DFT results

As measured, TiAl2 (Cmmm) has a volume of 16.09 Å³/atom (diffraction).
Task: estimate the PET-OMat-S (machine-learned potential) result for TiAl2 [Pmmn].
Answer: mean atomic volume 17 A^3/atom

Task: estimate the HSE06 result for Zn substituting for Au in RbKAuP [P21/m] (1 in 8).
Answer: calculated largest gap near E_F 1.343 eV and calculated HOMO-LUMO energy gap ΔE_HL 0.000 eV

Q: What does r2SCAN give for ordered In0.8Ga0.2P [#82]?
A: The hole effective mass (harmonic mean over directions) is 0.181 m₀.

Q: What does r2SCAN give for Zn replacing Cd (site 3 of 3) in MgCd5S6 [#146] (1 in 20)?
A: The calculated largest gap near E_F is 2.002 eV and the calculated HOMO-LUMO energy gap ΔE_HL is 2.002 eV.

Task: estimate the TM result for CrNi5 (110) [#123] (6.9 Å film) (remark: doubtful).
Answer: near-Fermi-level density of states (DOS, window half-width ≈ 0.2 eV) 1.425 states/eV per atom, spin polarisation of the electronic states near the Fermi level -53.12 % and largest local magnetic moment (spin contribution) 2.239 Bohr magnetons

Task: estimate the HSE06 result for PdNiTe (010) [#62] (3.7 Å film).
Answer: calculated E_g^dir 0.504 eV

Q: What does PBEsol give for a neutral N vacancy in willemite-II Si3N4 (28-atom cell, N-rich)?
A: The defect formation energy is 5.3 eV.

Task: estimate the HSE06 result for Sb replacing Sn in IrSn2 [#225] (1 in 16).
Answer: substitutional energy 0.0 eV

Q: What does PET-MAD-S 1.6 (machine-learned potential) give for Ta4InSe4S4 [#216]?
A: The mean atomic volume is 22 A^3/atom.

Q: What does HSE06 give for Ti replacing Mg in MgC2 [#136] (1 in 16)?
A: The substitutional energy is -0.3 eV.

Task: estimate the HSE06 result for Y2CN2O2 (11-20) [#164] (9.2 Å film).
Answer: conduction band minimum below the vacuum level 1.2 eV

Task: estimate the r2SCAN result for In replacing Sn in CaCuSn [#62] (1 in 8).
Answer: a-axis lattice constant 7.393 Å, b-axis lattice constant 4.559 Å, lattice constant c 7.850 Å, mean dopant–neighbour distance over the 4 closest atoms 2.736 Å and ΔV_atom/V_atom 0.120 %

Q: What does r2SCAN give for SrMoW5S8 [#1] (remark: doubtful: the cells may differ in a second way, such as a distortion that only some of them made, so their differences needn't come from the stated change)?
A: The ⟨d_NN⟩ is 2.451 Å, the a-axis lattice constant is 6.563 Å, the b-axis lattice constant is 6.635 Å, the lattice constant c is 6.679 Å, the mean bond length at the Mo site for 9-fold coordination is 2.590 Å and the mean bond length at the W site for 9-fold coordination is 2.576 Å.

Task: estimate the r2SCAN result for Mg replacing Ge in Y5Ge3 [#193] (1 in 12).
Answer: near-Fermi-level density of states (DOS, window half-width ≈ 0.4 eV) 0.623 states/eV per atom

Q: What does HSE06 give for CaIrO3 (0001) [#148] (14.5 Å film)?
A: The WF is 5.2 eV.

Q: What does PBEsol give for Pd substituting for Mg in MgO2 [Pa-3] (1 in 16)?
A: The net spin magnetic moment per cell is 2 Bohr magnetons and the largest local magnetic moment (spin contribution) is 1.177 Bohr magnetons.

Task: estimate the r2SCAN+rVV10 result for CrRu3 (100) [#59] (8.4 Å film).
Answer: near-Fermi-level density of states (DOS, window half-width ≈ 0.2 eV) 1.038 states/eV per atom

Q: What does PBEsol give for a neutral Co-on-Ag antisite in CoAgCu6 [P4/mmm] (32-atom cell)?
A: The near-Fermi-level density of states (DOS, window half-width ≈ 0.4 eV) is 0.830 states/eV per atom, the spin polarisation of the electronic states near the Fermi level is -60.74 %, the net spin magnetic moment per cell is 5.959 Bohr magnetons and the largest local magnetic moment (spin contribution) is 1.345 Bohr magnetons.

Task: estimate the r2SCAN result for Cu2I3 (010) [#9] (6.1 Å film).
Answer: E_surf 0.2 J m⁻²

Task: estimate the vdW-DF2 result for Ga substituting for Sn in SrCaPd4Sn2 [P-6m2] (1 in 8) (remark: doubtful: it includes the strain energy of another functional's geometry).
Answer: substitutional energy -0.2 eV

Task: estimate the HSE06 result for the (100) surface of Nb5V [C2/m] (4.8 Å film).
Answer: near-Fermi-level density of states (DOS, window half-width ≈ 0.2 eV) 0.564 states/eV per atom

Q: What does r2SCAN give for Pt replacing Ru (site 1 of 3) in Ta2Ru3Si2 [#160] (1 in 12)?
A: The calculated largest gap near E_F is 0.421 eV and the calculated HOMO-LUMO energy gap ΔE_HL is 0.000 eV.

Task: estimate the HSE06 result for BaPb2F5I (100) [#129] (6.0 Å film).
Answer: VBM depth below vacuum 7.3 eV

Q: What does mBEEF give for InSbTe4 (010) [#12] (4.3 Å film) (remark: doubtful: it includes the strain energy of another functional's geometry)?
A: The E_surf is 0.1 J m⁻².